First-principles data

V2P3 [Pmma] | the learned potential PET-OMATPES, at its own relaxed structure and not DFT's | volume in a learned potential, at its own relaxed structure: 14.45 Å³ per atom | formation energy in a learned potential, at its own relaxed structures: -0.492 eV per atom | energy above rivals in a learned potential, at its own relaxed structures: 238 meV per atom
monoclinic SrSc2SiO6 [No. 15] | the learned potential PET-MAD, at its own relaxed structure and not DFT's | volume in a learned potential, at its own relaxed structure: 13.73 Å³ per atom | formation energy in a learned potential, at its own relaxed structures: -3.375 eV per atom | energy above rivals in a learned potential, at its own relaxed structures: 205 meV per atom
triclinic LaS2 (lanthanum disulphide) [No. 1] | the learned potential PET-MAD, at its own relaxed structure and not DFT's | volume in a learned potential, at its own relaxed structure: 25.45 Å³ per atom | formation energy in a learned potential, at its own relaxed structures: -1.998 eV per atom | energy above rivals in a learned potential, at its own relaxed structures: 156 meV per atom; vs experiment: LaS2 (Pnma): volume = 22.93 Å³/atom (diffraction); LaS2 (phase not stated): formation enthalpy = -148.3 kcal/mol (298 K)
Ba3RuP3 [R3m] | the learned potential PET-MAD, at its own relaxed structure and not DFT's | volume in a learned potential, at its own relaxed structure: 28.62 Å³ per atom | formation energy in a learned potential, at its own relaxed structures: -0.777 eV per atom | energy above rivals in a learned potential, at its own relaxed structures: 447 meV per atom
trigonal In2Mo2O9 [No. 150] | the learned potential PET-OMATPES, at its own relaxed structure and not DFT's | volume in a learned potential, at its own relaxed structure: 15.18 Å³ per atom | formation energy in a learned potential, at its own relaxed structures: -1.891 eV per atom | energy above rivals in a learned potential, at its own relaxed structures: 112 meV per atom
tetragonal TaAs2 (tantalum diarsenide) [No. 129] | the learned potential PET-MAD, at its own relaxed structure and not DFT's | volume in a learned potential, at its own relaxed structure: 17.69 Å³ per atom | formation energy in a learned potential, at its own relaxed structures: -0.292 eV per atom | energy above rivals in a learned potential, at its own relaxed structures: 233 meV per atom
orthorhombic YB [No. 62] | the learned potential PET-MAD, at its own relaxed structure and not DFT's | volume in a learned potential, at its own relaxed structure: 17.82 Å³ per atom | formation energy in a learned potential, at its own relaxed structures: -0.478 eV per atom | energy above rivals in a learned potential, at its own relaxed structures: 30 meV per atom
trigonal ScIn2O2 [No. 164] | the learned potential PET-MAD, at its own relaxed structure and not DFT's | volume in a learned potential, at its own relaxed structure: 17.37 Å³ per atom | formation energy in a learned potential, at its own relaxed structures: -2.177 eV per atom | energy above rivals in a learned potential, at its own relaxed structures: 71 meV per atom
monoclinic SrCoSc2S6 [No. 8] | the learned potential PET-OMATPES, at its own relaxed structure and not DFT's | volume in a learned potential, at its own relaxed structure: 19.70 Å³ per atom | formation energy in a learned potential, at its own relaxed structures: -1.671 eV per atom | energy above rivals in a learned potential, at its own relaxed structures: 74 meV per atom
rhombohedral Mg3N2 (trimagnesium dinitride) [No. 167] | the learned potential PET-MAD, at its own relaxed structure and not DFT's | volume in a learned potential, at its own relaxed structure: 11.99 Å³ per atom | formation energy in a learned potential, at its own relaxed structures: -0.863 eV per atom | energy above rivals in a learned potential, at its own relaxed structures: 61 meV per atom; vs experiment: Mg3N2 (cubic, Ia-3): formation enthalpy = -461 kJ/mol
orthorhombic YIrB [No. 19] | the learned potential PET-MAD, at its own relaxed structure and not DFT's | volume in a learned potential, at its own relaxed structure: 16.23 Å³ per atom | formation energy in a learned potential, at its own relaxed structures: -0.861 eV per atom | energy above rivals in a learned potential, at its own relaxed structures: -38 meV per atom
Pt2As [Pna21] | the learned potential PET-MAD, at its own relaxed structure and not DFT's | volume in a learned potential, at its own relaxed structure: 17.18 Å³ per atom | formation energy in a learned potential, at its own relaxed structures: -0.183 eV per atom | energy above rivals in a learned potential, at its own relaxed structures: 140 meV per atom